First-principles data

compound & space group & case & theory & remark & average volume per atom [Å^3/atom] & measured \\
\hline
Li3AlH6 & R-3 & - & PET-OMAD-S (machine-learned potential) & - & 8.5 & volume = 8.94 Å³/atom (diffraction) \\
rhombohedral gallium monosulfide & No. 166 & - & LDA & - & 20.9 & GaS (P63/mmc): volume = 21.57 Å³/atom (diffraction) \\
trigonal Mg₃CdZn₂O₆ & No. 156 & biaxially strained by +2% in the (0001) plane & SevenNet-l3i5 (machine-learned potential) & - & 13.3 & - \\
rhombohedral Pt₃IrAl₄ & No. 146 & - & r2SCAN+rVV10 & - & 14.3 & - \\
monoclinic TiPt₂NiSi₄ & No. 6 & under uniaxial strain of +0.75% in the [010] direction & GGA-PBE & - & 14.8 & - \\
Sc3Ni9Ga4 & Pm-3m & - & GGA-PBE & - & 13.2 & - \\
triclinic K₂SnSe₃ & No. 2 & - & GGA-PBEsol & - & 32.9 & - \\
rhombohedral lead fluosilicate & No. 148 & - & SevenNet-0 (machine-learned potential) & - & 15.7 & - \\
rhombohedral PtCu₅Al₂ & No. 166 & - & EAM (force field) & - & 12.9 & - \\
tetragonal Fe₂CoNi₂ & No. 107 & - & EAM (force field) & doubtful: it relaxed to a cell whose proportions differ from the given one's by over 8% & 11.4 & - \\
monoclinic Ca₂ZrRuO₆ & No. 12 & - & GGA-PBE & - & 12.5 & - \\
cubic Pt₂P & No. 225 & - & PET-OMat-S (machine-learned potential) & - & 15.9 & - \\
trigonal ordered PbGe₀.₅Si₀.₅O₄ & No. 156 & - & MACE-MPA-0 (machine-learned potential) & doubtful: it relaxed to a cell whose proportions differ from the given one's by over 8% & 24.5 & - \\
orthorhombic Mn₂FeCo & No. 47 & biaxially strained by +1.5% in the (001) plane & SevenNet-l3i5 (machine-learned potential) & doubtful: it relaxed to a cell whose proportions differ from the given one's by over 8% & 10.9 & - \\
monoclinic cadmium hafnate & No. 8 & - & SevenNet-l3i5 (machine-learned potential) & - & 12.9 & - \\
trigonal HfSSe & No. 156 & - & r2SCAN+D3(BJ) & - & 23.6 & - \\
Fe3CoNi8 & Pmmm & - & SevenNet-l3i5 (machine-learned potential) & - & 11.0 & - \\
trigonal ZnMn₃Te₄ & No. 164 & - & PET-OMat-S (machine-learned potential) & - & 23.5 & - \\
inverse perovskite Ca₃PbO & - & - & GGA-PBEsol & - & 22.2 & volume = 22.77 Å³/atom (diffraction) \\
orthorhombic zirconium pentatelluride & No. 63 & under uniaxial strain of +3% in the [100] direction & PBE+D3(BJ) & - & 32.7 & - \\
hexagonal Ti₂TaAlC₂ & No. 194 & - & PET-OMat-S (machine-learned potential) & - & 13.1 & - \\
monoclinic In₂GaAl₃N₆ & No. 8 & biaxially strained by -0.75% in the (001) plane & GGA-PBE & - & 12.4 & - \\
monoclinic IrPt₂NiSi₄ & No. 6 & - & GGA-PBEsol & - & 14.0 & - \\
hexagonal Ba₃GaPO₇ & No. 186 & - & MACE-MPA-0 (machine-learned potential) & - & 18.8 & - \\
tetragonal Ga₃AsSb₂ & No. 119 & under uniaxial strain of -1.2% in the [001] direction & MACE-MPA-0+D3(BJ) (machine-learned potential) & - & 26.6 & - \\
FeCo7 & Fmmm & - & MACE-MPA-0 (machine-learned potential) & - & 11.1 & - \\
zinc-blende cadmium(II) selenide & - & - & PET-OMat-S (machine-learned potential) & - & 29.9 & CdSe (P63mc): volume = 28.05 Å³/atom (diffraction) \\
tetragonal HfTaC₂ & No. 123 & - & LAK & - & 11.9 & - \\
monoclinic cadmium metastannate & No. 12 & biaxially strained by -3% in the (010) plane & MACE-MPA-0 (machine-learned potential) & - & 13.9 & - \\
BiSc3O6 & R3 & - & SevenNet-0+D3(BJ) (machine-learned potential) & - & 12.6 & - \\
wurtzite aluminium phosphide & No. 186 & under uniaxial strain of +2% in the [112̄0] direction & GFN1-xTB (tight binding) & - & 21.7 & - \\
rutile titania & No. 136 & under uniaxial strain of +2% in the [100] direction & GGA-PBE & - & 10.7 & unstrained TiO2 (P42/mnm): volume = 10.41 Å³/atom (diffraction) \\